First-principles data

crystal & space group & system & functional & result & experimental value \\
\hline
B1-MoN & Fm-3m & - & r²SCAN & volume 10 Å³/atom & MoN (P63mc): volume = 10.01 Å³/atom (diffraction) \\
PdCrO2 & C2/m & -1.5% biaxial strain in the (001) plane & GGA-PBE & density of states within about 0.4 eV of the Fermi level 0.334 states/eV per atom; largest spin moment on one atom 2.592 μB; energy relative to the unstrained cell 4.390 meV/atom; mean in-plane stress, positive in tension -3.931 GPa & PdCrO2 (R-3m): ordered moment = 2.2 μB (for Cr, at 2 K, by neutron diffraction, on a single crystal) \\
tetragonal Co3Pt2Cu3 & P-4m2 & +2.25% uniaxial strain parallel to [001] & BLYP & magnetic moment 0.7 μB/atom & - \\
tetragonal NaSnS2 & P4/mmm & - & GGA-PBEsol & density 4.143 g/cm³; mean distance to the nearest neighbour 2.653 Å & - \\
orthorhombic CdSn5S6 & Cmm2 & - & DFT-LDA & volume 23 Å³/atom & - \\
orthorhombic Hf2WTiO8 & Cmm2 & -3.6% uniaxial strain parallel to [001] & GGA-PBEsol & lattice constant a 6.744 Å; lattice constant b 6.848 Å; lattice constant c 5.964 Å; density 8.640 g/cm³; mean distance to the nearest neighbour 1.986 Å; shortest distance from Hf to its first shell of neighbours 2.031 Å & - \\
orthorhombic WRuO4 & Cmmm & biaxially strained by -2% in the (010) plane & GGA-PBE & computed band gap 0.0 eV & - \\
trigonal ordered Cd0.5Zn0.5S & P3m1 & +1% uniaxial strain parallel to [0001] & AM05 & computed smallest direct gap 1.506 eV & - \\